Calculated properties

According to DFT (PBEsol), CaFe2AsP (P4/mmm) has a magnetic moment of 0.00 μB per atom.
At the DFT (r2SCAN) level, Ca2Pt3Si5 (Ibam) shows a volume of 17.2 Å^3/atom.
At the DFT (PBE) level, tetragonal BaRuSi (P4/nmm) shows a calculated band gap of 0.00 eV.
According to DFT (r2SCAN), cubic LuNi₄Sn (F-43m) has an E_form of -0.36 eV/atom.
At the hybrid DFT (HSE06) level, BaCaMo2O8 (I-4) shows a volume of 15.0 Å^3/atom.
According to DFT (r2SCAN), orthorhombic Na₂Mg₃Sn₂ (Ibam) has a volume of 24.9 Å^3/atom.
According to r²SCAN+U, orthorhombic Na₂CrO₃ (Cmcm) has a crystallographic density Dx of 2.83 g/cc.
At the GW (G0W0 from r²SCAN) level, beta-bismuth oxide (start: r²SCAN) shows a calculated band gap of 2.69 eV. Experimentally, Bi2O3 (P-421c) has an optical gap of 2.27 eV (from a Tauc plot for an indirect gap, at an unstated temperature, by diffuse reflectance, on a powder).
According to r²SCAN+rVV10, monoclinic Cu₂B₂SeS₃ (C2) has a crystallographic density Dx of 4.61 g/cc, an E_hull (compound itself excluded from the hull) of 17 meV per atom and a cohesive energy of 4.47 eV/atom.
According to DFT (PBE), RbNbF6 (P42/mmc) has a calculated minimum direct band gap of 5.45 eV.
At the hybrid DFT (HSE06) level, chalcopyrite ZnSiAs2 (I-42d) shows a magnetic moment of 0.00 μB per atom.
According to DD-r²SCANH with spin-orbit coupling, Cs2HgZnF6 (R-3m) has a difference between the lowest direct and fundamental band gaps (E_dir − Eg) in DD-r2SCANH of 0.00 eV.
According to hybrid DFT (HSE06), zircon terbium vanadate (remark: 4f levels left out) has a calculated minimum direct band gap of 4.49 eV.
According to DFT (r2SCAN), hexagonal LiTaO₂ (P6₃/mmc) has an ε_inf of 7.37, a frequency of the lowest-lying optic mode at the zone centre of 54 cm-1 and an ω_max(Γ) with LO–TO splitting of 720 cm-1.
According to hybrid DFT (HSE06), Ba9Hf7O21(OH)4 (P1) has a calculated band gap of 4.99 eV.
At the r²SCAN+D4 level, orthorhombic As₄Se₃ (tetraarsenic triselenide) (Pnma) shows a crystallographic density Dx of 4.26 g/cc and an E_hull (compound itself excluded from the hull) of 23 meV per atom.